Sr2GeO4 [P21/m] by HSE06 hybrid DFT => computed minimum direct energy gap 5.38 eV, computed Eg^SOC 5.38 eV
Rb2Pu(BO3)2 [R-3m] by HSE06 hybrid DFT => computed minimum direct energy gap 2.82 eV
silver aluminum sulfide (AgAlS2) [P3m1] by GW (G₀W₀@r²SCAN) => computed minimum direct energy gap 3.17 eV, Z(VBM) 0.78, quasiparticle weight at the conduction band minimum 0.80, computed Eg^SOC 3.06 eV, computed Eg^dir (with SOC) 3.14 eV [expt.: AgAlS2 (I-42d): band gap = 3.13 eV (single crystal, room-temperature gap)]
Rb7Fe2O8 [P21/c] by HSE06 hybrid DFT => computed minimum direct energy gap 1.34 eV